## Cd6SSe2Te3 (space group Cm)
SevenNet-l3i5 (machine-learned potential) results
V/N: 32 A^3/atom

## AlB3N2P2 (space group Cm)
PET-OMAD-S+D3(BJ) (machine-learned potential) results
softest optical mode frequency at q = 0 (negative if unstable): 141.1 cm-1

## Ba2GaTaO6 (space group Fm-3m)
B3LYP results
calculated width of the largest electronic gap close to EF: 5.819 eV
calculated occupied-unoccupied gap: 5.819 eV

## (110)-oriented CoTi surface (space group Pm-3m), 12.5 Å thick layer
DFT (PBEsol) results
remark: doubtful
spin polarisation in the vicinity of the Fermi level: 14.70 %
maximum spin magnetic moment on a single atom: 0.528 μ_B

## (100)-oriented ordered Cd0.2Hg0.8S surface (space group Imm2), 4.2 Å thick layer
DFT (r2SCAN) results
surface energy σ: 0.2 J/m2

## (100)-oriented BiCuOTe surface (space group P4/nmm), 8.0 Å thick layer
DFT (PBE) results
E_vac − E_VBM: 3.9 eV

## (110)-oriented body-centered cubic lithium surface, 4.9 Å thick layer
PET-MAD-S 1.6 (machine-learned potential) results
surface energy σ: 0.5 J/m2

## ordered HgS0.2Se0.8 (space group R3m)
DFT (PBEsol) results
stiffness matrix element C44: 12.48 GPa
Poisson's ratio (Hill): 0.374
longitudinal sound velocity vl (polycrystalline): 3.016 km s⁻¹
aggregate shear-wave velocity VS: 1.351 km s⁻¹
θD^el: 148.9 K

## Na3SSe5Y3 (space group Cm)
DFT (r2SCAN) results
directional harmonic mean hole mass ⟨1/mh*⟩⁻¹: 0.508 m_e
max. Γ phonon freq. (computed cell): 244.0 cm-1
energy of mixing ΔE_mix (reference states: NaYS2 and NaYSe2, both in space group R-3m): 3.065 meV atom⁻¹

## NbS2Te2W (space group Pm)
PBE+D3(BJ) results
remark: doubtful
electronic DOS in a window of about ±0.4 eV centered on the Fermi energy: 0.488 states/eV per atom

## CsCl-type RbI (space group Pm-3m), (110) surface, 12.3 Å film
DFT (PBEsol) results
electron affinity χ: 1.8 eV
experiment: RbI (Fm-3m): electron affinity = 1.2 eV

## bcc iron (space group Im-3m)
DFT-LDA results
electronic DOS in a window of about ±0.2 eV centered on the Fermi energy: 1.041 states/eV per atom
Fermi-surface average of vF: 3.884 10⁵ m/s
spin polarisation in the vicinity of the Fermi level: 43.09 %
maximum spin magnetic moment on a single atom: 2.102 μ_B
experiment: ordered moment = 2.22 μB (bcc, for Fe, polarised neutron diffraction)

## Li2Mn3NbO8 (space group C2/m), neutral V_{O} (next to 1 Li and 3 Mn), 28-atom simulation cell
PBEsol+U results
remark: doubtful: the moment doesn't fit the electron count, so bands are partly filled on this k-mesh
total spin magnetic moment of the cell: 7.332 μ_B
maximum spin magnetic moment on a single atom: 4.461 μ_B

## Ni2SbAs (space group P-6m2), (11-20) surface, 5.6 Å film
DFT (r2SCAN) results
remark: doubtful
electronic DOS in a window of about ±0.2 eV centered on the Fermi energy: 0.665 states/eV per atom

## (001)-oriented NiPd3 surface (space group C2/c), 6.6 Å thick layer
DFT (r2SCAN) results
magnetic moment per atom: 0.5 μ_B/atom

## Li3TlTe3 (space group Pm-3m)
DFT (r2SCAN) results
formation energy: -0.6 eV per atom

## (010)-oriented AsCa4I2P surface (space group C2/m), 8.7 Å thick layer
HSE06@PBE results
calculated minimum vertical band gap: 2.062 eV

## GeBiSbTe4 (space group R3m), sheet, 1 layer
hybrid DFT (HSE06) results
remark: doubtful
E_vac − E_VBM: 4.8 eV

## ordered Ni3Ge0.5Si0.5 (space group P4/mmm), neutral V_{Si}, pure-element reservoirs, 32-atom supercell
DFT (PBE) results
formation energy E_f: 3.6 eV

## ordered GeSb2S1.5Te2.5 (space group Pm)
DFT-LDA results
remark: doubtful: it includes the strain energy of another functional's geometry
formation energy: -0.1 eV per atom

## (100)-oriented tellurium surface (space group Cmmm), 9.0 Å thick layer
DFT-LDA results
surface energy σ: 0.4 J/m2

## CuPt-ordered Ga0.5Al0.5As (space group R3m)
HSE06@PBE results
calculated band gap: 1.6 eV

## (100)-oriented gallium-I surface, 9.1 Å thick layer
DFT (PBEsol) results
remark: doubtful
electronic DOS in a window of about ±0.2 eV centered on the Fermi energy: 0.396 states/eV per atom

## CdZnGeO4 (space group Pmma)
mBJ results
remark: doubtful
directional harmonic mean hole mass ⟨1/mh*⟩⁻¹: 1.892 m_e

## Cu2Sb2Sr (space group P4/nmm)
PBE+D3 results
electronic DOS in a window of about ±0.4 eV centered on the Fermi energy: 0.281 states/eV per atom

## CuAl4 (space group Immm), (001) surface, 7.0 Å film
revPBE results
electron work function: 3.9 eV

## (110)-oriented zincblende cadmium sulfide surface, 12.6 Å thick layer
DFT-LDA results
electron affinity χ: 4.4 eV
experiment: CdS (P63mc): electron affinity = 4.8 eV (single crystal, photoemission)

## Nb2O5 (space group Pbam)
DFT (PBE) results
effective mass of electrons: 0.99 m_e
experiment: Nb2O5 (α): electron mass = 4 m_e (oxygen-deficient, n-type, Seebeck effect)

## ordered Hf0.75Zr0.25N (space group P4/mmm), neutral V_{N} (next to 2 Hf and 4 Zr), pure-element reservoirs, 32-atom supercell
DFT (r2SCAN) results
formation energy E_f: 3.3 eV

## Ag2Br3Li (space group Cmmm)
DFT (PBEsol) results
formation energy: -0.8 eV per atom

## GeO8Zr3 (space group I-42m)
HSE06@PBE results
calculated width of the largest electronic gap close to EF: 6.034 eV
calculated occupied-unoccupied gap: 6.034 eV

## (001)-oriented Bi2Ni surface (space group C2/m), 21.8 Å thick layer
DFT (PBE) results
calculated band gap: 0.0 eV